First-principles data

crystal	space group	case	method	remark	result	observed
N2NbTa	P-6m2, No. 187	+2% [0001] uniaxial strain, lateral dimensions fixed	PBE	-	average DOS within approximately ±0.2 eV of the Fermi level 0.054 states/eV per atom; ΔE vs. the undeformed cell 9.926 meV per atom; uniaxial stress (tension positive) 14.93 GPa	-
AsCo	P6_3/mmc, No. 194	-	PBEsol	-	average DOS within approximately ±0.2 eV of the Fermi level 0.617 states/eV per atom; Fermi-surface average of vF 4.930 10⁵ m/s	-
CdZnO2	P4/mmm	on the lattice of MgZnO2	PBE+U+D3(BJ)	doubtful	average DOS within approximately ±0.2 eV of the Fermi level 0.025 states/eV per atom	-
Ti5C3Si2	C2/m	at 3 GPa	PBEsol	-	average DOS within approximately ±0.2 eV of the Fermi level 0.285 states/eV per atom	-
MoVN2	P4/mmm	at 20 GPa	WC	doubtful	average DOS within approximately ±0.2 eV of the Fermi level 0.687 states/eV per atom	-
AlAg	C2/m	-	PBEsol	-	average DOS within approximately ±0.2 eV of the Fermi level 0.369 states/eV per atom; Fermi-surface average of vF 9.435 10⁵ m/s	-
Cd3Se4Sn2Te	I4mm, No. 107	lattice fixed to that of Sn2Ge3Se4Te	PBE	-	average DOS within approximately ±0.2 eV of the Fermi level 0.124 states/eV per atom	-
Bi2CaSn	P4/mmm, No. 123	-	r2SCAN	-	average DOS within approximately ±0.2 eV of the Fermi level 0.496 states/eV per atom	-
MoSi6VW	Fmm2, No. 42	-	PBEsol	-	average DOS within approximately ±0.2 eV of the Fermi level 0.331 states/eV per atom	-
VCoSi2	P4/mmm	-	PBEsol	-	average DOS within approximately ±0.2 eV of the Fermi level 0.825 states/eV per atom; Fermi-surface average of vF 1.987 10⁵ m/s	-
3R-NbSe2	-	biaxially strained by -1.5% in the (0001) plane	GFN1-xTB (tight binding)	-	average DOS within approximately ±0.2 eV of the Fermi level 1.438 states/eV per atom; Fermi-surface average of vF 1.325 10⁵ m/s; ΔE vs. the undeformed cell 2.210 meV per atom; mean in-plane stress σ∥ (positive = tensile) -1.585 GPa	-
Co2Cu	P-3m1, No. 164	biaxially strained by -1% in the (0001) plane	PBEsol	-	average DOS within approximately ±0.2 eV of the Fermi level 0.764 states/eV per atom; Fermi-surface average of vF 3.666 10⁵ m/s; degree of spin polarisation around EF -55.89 %; maximum atom-resolved spin moment 1.551 Bohr magnetons; mean in-plane stress σ∥ (positive = tensile) -4.850 GPa	-
MgPb	Pmma, No. 51	biaxially strained by +1.5% in the (001) plane	revPBE	doubtful	average DOS within approximately ±0.2 eV of the Fermi level 0.403 states/eV per atom	-
Cd2Li4PbSn	R-3m, No. 166	-	PBE	-	average DOS within approximately ±0.2 eV of the Fermi level 0.330 states/eV per atom	-
PbReS2Se2	P3m1, No. 156	-	r2SCAN	-	average DOS within approximately ±0.2 eV of the Fermi level 0.756 states/eV per atom	-
Ni4N	Pm-3m	-	LDA	-	average DOS within approximately ±0.2 eV of the Fermi level 1.550 states/eV per atom; degree of spin polarisation around EF -32.45 %; maximum atom-resolved spin moment 0.560 Bohr magnetons	-
Al2BiO6Ti	R3, No. 146	lattice fixed to that of TiBiFe2O6	PBEsol	-	average DOS within approximately ±0.2 eV of the Fermi level 0.561 states/eV per atom; degree of spin polarisation around EF 99.96 %; maximum atom-resolved spin moment 0.819 Bohr magnetons	-
rock-salt SY	-	-	PBE	-	average DOS within approximately ±0.2 eV of the Fermi level 0.459 states/eV per atom; Fermi-surface average of vF 8.642 10⁵ m/s; Hill shear modulus 45.32 GPa; E_VRH 117.3 GPa; second-order elastic constant C11 234.4 GPa; second-order elastic constant C12 25.56 GPa	shear modulus 48.88 GPa (NaCl type, polycrystal), Young's modulus 125.5 GPa (single crystal, isotropic average of ultrasonic single-crystal elastic constants), C11 250 GPa, C12 20 GPa
CoGe2	P-3m1, No. 164	-	SCAN	-	average DOS within approximately ±0.2 eV of the Fermi level 0.561 states/eV per atom; degree of spin polarisation around EF -43.58 %; maximum atom-resolved spin moment 0.993 Bohr magnetons	-
RuNiCu	Fmm2	-	PBEsol	-	average DOS within approximately ±0.2 eV of the Fermi level 1.447 states/eV per atom; Fermi-surface average of vF 2.570 10⁵ m/s	-
B2 AlNi	-	biaxially strained by -0.8% in the (110) plane	WC	-	average DOS within approximately ±0.2 eV of the Fermi level 0.408 states/eV per atom; Fermi-surface average of vF 7.399 10⁵ m/s	-
AlAsIn3N3	Pm, No. 6	lattice fixed to that of In3AlN3P	PBEsol	-	average DOS within approximately ±0.2 eV of the Fermi level 0.101 states/eV per atom	-
PtMoTe4	P-6m2	+1% biaxial strain in the (0001) plane	PBE	-	average DOS within approximately ±0.2 eV of the Fermi level 0.484 states/eV per atom	-
GeSnTa6	Pm-3, No. 200	biaxially strained by +0.5% in the (001) plane	PBEsol	-	average DOS within approximately ±0.2 eV of the Fermi level 1.131 states/eV per atom; ΔE vs. the undeformed cell 0.588 meV per atom; mean in-plane stress σ∥ (positive = tensile) 1.549 GPa	-